Calculated properties

crystal, symmetry, system, theory, remark, energy of formation [eV per atom], experiment
scheelite-type PbWO4, I41/a, -, PBEsol, -, -1.95, "formation enthalpy = -1121 kJ/mol (298 K, Kubaschewski's thermochemical tables)"
CdCoO2, R-3m, -, r2SCAN, doubtful: it includes the strain energy of another functional's geometry, -1.01, -
boron nitride (BN), Fmm2, "two-dimensional structure, 1 monolayer", PET-MAD-S 1.6 (machine-learned potential), doubtful: it includes the strain energy of another functional's geometry, -1.40, -
In3Sb3SeTe8, Cm, -, PBE+D3, -, -0.25, -
Ir2Co2C, P4/mmm, -, r2SCAN, doubtful: it includes the strain energy of another functional's geometry, 0.38, -
Ti2NbHfPb4O12, Amm2, -, PBEsol, -, -2.34, -
hexagonal trisodium antimonide, -, -, revTPSS, doubtful: it includes the strain energy of another functional's geometry, -0.46, formation enthalpy = -197.6 kJ/mol
Bi2Ca, Cmcm, -, PBEsol, -, -0.59, -
PdNiLi4As4, C2/m, -, PBEsol, -, -0.47, -
Al2In3GaSe6, -, sheet, PBEsol, -, -0.56, -
TiZr2Sc4O12, R-3, -, optB88-vdW, doubtful: it includes the strain energy of another functional's geometry, -3.69, -
SnSiGe4N8, Pm, -, PBEsol, -, -0.20, -
BiSbS2Te, P2/m, -, PET-MAD-S 1.6+D3(BJ) (machine-learned potential), -, -0.28, -
ZrPtGe, F-43m, -, PET-OMat-S (machine-learned potential), -, -1.01, -
GaAuHf, P-6m2, -, PBE, -, -0.52, -
carborundum (SiC), Iba2, -, r2SCAN, -, 0.42, "SiC (F-43m): formation enthalpy = -73.1 kJ/mol (give or take 0.033, at 298 K)"
cubic perovskite potassium metaniobate, -, -, PBE, -, -2.52, "KNbO3 (orthorhombic perovskite, Amm2): formation enthalpy = -1336 kJ/mol (powder, 298 K, oxide melt solution calorimetry with thermochemical cycle)"
GaAl3In2N6, Cm, -, PET-OMAD-S (machine-learned potential), -, -0.81, -
In3Se2S, Cm, -, PBE+D3(BJ), -, -0.52, -
2H-stannic sulfide, -, "two-dimensional structure, 1 monolayer", optB88-vdW, -, -0.39, -
Cs3K2Cl5, P4/mmm, -, PET-OMat-S (machine-learned potential), -, -2.04, -
ordered Hf0.5Zr0.5Br4, P2, -, r2SCAN, doubtful: it includes the strain energy of another functional's geometry, -1.76, -
GeCSn14, F-43m, -, PBEsol, -, 0.22, -
BiSbTe3, P21/m, -, PET-OMat-S+D3(BJ) (machine-learned potential), -, -0.18, -